HSE06 predicts that K4BaV2S8 in Ibam has a calculated smallest valence-to-conduction band separation at the same k-point of 2.53 eV. HSE06 predicts that HoCuGeCl₆ in R3 (remark: 4f levels left out) has a calculated smallest valence-to-conduction band separation at the same k-point of 3.91 eV. HSE06 gives PtSbAs in P213 a calculated smallest valence-to-conduction band separation at the same k-point of 0.78 eV. HSE06 predicts that AlRhO3 in C2/m has a calculated smallest valence-to-conduction band separation at the same k-point of 3.41 eV. r²SCAN gives KAuO2 in Pmmm a calculated smallest valence-to-conduction band separation at the same k-point of 1.88 eV. HSE06 gives TaI₂OF₅ in Cm a calculated smallest valence-to-conduction band separation at the same k-point of 2.60 eV. HSE06 gives LiTaF6 in R-3 a calculated smallest valence-to-conduction band separation at the same k-point of 8.71 eV. HSE06 predicts that LiZnP in F-43m has a calculated smallest valence-to-conduction band separation at the same k-point of 2.51 eV, a calculated density of 3.64 g/cc and a formation energy with respect to competing phases of -129 meV per atom. r²SCAN+D4 gives Te₂SO₇ in Pmn2₁ a calculated smallest valence-to-conduction band separation at the same k-point of 4.10 eV. r²SCAN+rVV10 predicts that BaSbO₃ in Fm3̄m has a calculated smallest valence-to-conduction band separation at the same k-point of 2.09 eV. In the lab, it shows a smallest direct gap of 2.54 eV (breathing-distorted cubic perovskite, powder, 300 K, diffuse reflectance spectroscopy). HSE06 gives MnCl₃ in R3 a calculated smallest valence-to-conduction band separation at the same k-point of 1.55 eV. HSE06 predicts that AgBiTe₂ in R3̄m has a calculated smallest valence-to-conduction band separation at the same k-point of 1.42 eV, a calculated density of 8.06 g/cc and a formation energy with respect to competing phases of 21 meV per atom. Measurements on AgBiTe2 (phase not stated) find a density of 8.14 g/cm³ (X-ray density). Measurements on AgBiTe2 (rocksalt (B1), Fm-3m) find a band gap of 0.3 eV. PBEsol predicts that CsGaI₄ in I4̄ has a calculated smallest valence-to-conduction band separation at the same k-point of 2.79 eV. HSE06 predicts that RbBaScBr₆ in P2₁ has a calculated smallest valence-to-conduction band separation at the same k-point of 4.67 eV. HSE06 gives β-Mg₂P₂O₇ a calculated smallest valence-to-conduction band separation at the same k-point of 7.80 eV. HSE06 gives Ba2ScVO6 in Fm-3m a calculated smallest valence-to-conduction band separation at the same k-point of 2.75 eV. HSE06 gives CaGa₂As₂ in R3̄m a calculated smallest valence-to-conduction band separation at the same k-point of 0.44 eV, a calculated density of 4.73 g/cc and a formation energy with respect to competing phases of -18 meV per atom. When CaGa2As2 (trigonal) is measured, the density is 4.793 g/cm³ (200 K, calculated from X-ray cell). HSE06 gives NaBC₄O₈ in I4̄2m a calculated smallest valence-to-conduction band separation at the same k-point of 5.64 eV. r²SCAN+rVV10 gives PdP₄S₅ in P4₂/mnm a calculated smallest valence-to-conduction band separation at the same k-point of 1.53 eV. HSE06 gives Cd₃AsBr₃ in Pm a calculated smallest valence-to-conduction band separation at the same k-point of 1.73 eV. HSE06 predicts that GeIBr in Pmmn has a calculated smallest valence-to-conduction band separation at the same k-point of 2.11 eV. HSE06 predicts that ThVN₃ in R3c has a calculated smallest valence-to-conduction band separation at the same k-point of 2.13 eV. HSE06 predicts that Na₂AgBi in Cmcm has a calculated smallest valence-to-conduction band separation at the same k-point of 1.02 eV. HSE06 gives K₂CuBAs₂ in C2/m a calculated smallest valence-to-conduction band separation at the same k-point of 1.92 eV.